Computed values

GaBiO₄ (space group Cmmm)
functional: r2SCAN
volume: 12 Å³ per atom

CuSb (space group P21/m), at 2 GPa
functional: r2SCAN
d_max from Sb to its first coordination shell: 2.889 angstrom
volumetric change: -2.107 %

Sc₈Si (space group I4/mmm), lattice parameters set to Hf₈Si values
functional: PBEsol
C33: 103.8 GPa
C44: 45.31 GPa
Hill-averaged Poisson ratio: 0.319
longitudinal sound velocity vl (polycrystalline): 5.913 km s⁻¹
S-wave velocity of the polycrystalline material: 3.052 km s⁻¹
Debye temperature from elastic wave velocities: 373.2 K

SiSn (space group Fm-3m)
functional: GFN1-xTB (tight binding)
energy relative to the P3m1 phase: -175.8 meV/atom

TaV7 (space group I4/mmm), at 8 GPa
functional: HISS
computed band-gap energy: 0.0 eV

rhombohedral Lu₆MoO₁₂ (space group R3̄)
functional: MS-B86bl
remark: doubtful: it includes the strain energy of another functional's geometry
heat of formation: -3.1 eV per atom

ReCo2Ge (space group Fm-3m)
functional: PBEsol+SOC
net spin moment: 0.8 μB/atom

YPtPO (space group P4/nmm), lattice parameters set to LaPtPO values
functional: PBEsol+SOC
computed band-gap energy: 0.0 eV

Sc₄RuNi₂Zn (space group R3̄m)
functional: PBEsol
heat of formation: -0.5 eV per atom

Ga4Al3InAs6Sb2 (space group Cm)
functional: PET-OMAD-S (machine-learned potential)
heat of formation: -0.3 eV per atom

Ni₅In₂ (space group Cccm)
functional: PBEsol
average DOS within approximately ±0.4 eV of the Fermi level: 1.012 states/eV per atom

Ti₃GaN₂ (space group P6₃/mmc), at 10 gigapascals
functional: MGGAC
computed band-gap energy: 0.0 eV

CaBi₂TiO₆ (space group P6̄m2)
functional: SevenNet-l3i5 (machine-learned potential)
minimum optical phonon frequency ω_min at the Γ point (imaginary modes negative): -175.8 cm-1

C₁₂H₈AgN₅O₃ (space group C2), at 4 gigapascals
functional: r²SCAN+D3(BJ)
d_max from H to its first coordination shell: 1.080 angstrom
volumetric change: -14.75 %

GeAsSe (space group Pnna), biaxial ε∥ = +2.25%, (001) plane
functional: r²SCAN+D3(BJ)
volume: 26 Å³ per atom
observed: unstrained GeAsSe (Pnna): volume 24.94 Å³/atom (diffraction)

Cs2TcF6 (space group P-3m1), +2.25% shear strain between [1-100] and [0001]
functional: PBEsol
remark: doubtful: the average over energy may be far from the value at the Fermi level itself, and can even change the other way
average DOS within approximately ±0.2 eV of the Fermi level: 1.816 states/eV per atom

WTiIr2O8 (space group Cmm2), -1% biaxial strain in the (100) plane
functional: PBEsol
computed smallest valence-to-conduction band gap at the same k-point: 0.716 eV

Ba3SrPd2O6 (space group C2)
functional: r2SCAN
electron effective mass m*: 0.55 m_e

PbZnTe₂ (space group R3m), biaxial ε∥ = +2%, (0001) plane
functional: LDA
minimum optical phonon frequency ω_min at the Γ point (imaginary modes negative): 27.93 cm-1

tetradymite-type Bi₂Te₂Se
functional: optB86b-vdW
remark: doubtful: the gap is so narrow that the bands may be crossed or inverted
computed band-gap energy: 0.1 eV
observed: band gap 0.3 eV (n-type)

CaLiGa₃ (space group I4̄m2)
functional: r²SCAN+SOC
computed band-gap energy: 0.0 eV

Pd₃SeS₅ (space group R3), biaxial ε∥ = +2%, (0001) plane
functional: r²SCAN+D3(BJ)
average DOS within approximately ±0.2 eV of the Fermi level: 0.314 states/eV per atom
strain energy Es: 7.922 meV/atom
average in-plane normal stress (+ tensile, − compressive): 3.509 GPa

Cu₂NbVO₆ (space group R3), -4.5% strain along the [0001] axis, no transverse cell relaxation
functional: mBJ
electron effective mass m*: 2.27 m_e

nickel monosilicide (space group Pmmn), +2.25% shear deformation between [001] and [010]
functional: PBEsol
optical reflectivity at a wavelength of 589 nm: 52.83 %
optical constant n at 589 nm: 3.429
extinction coefficient at 589 nm: 3.076
optical constant n at 193 nm: 1.759
extinction coefficient at 193 nm: 2.744
observed: NiSi (Pnma): refractive index 2.431 (at 590.4 nm, polycrystalline film)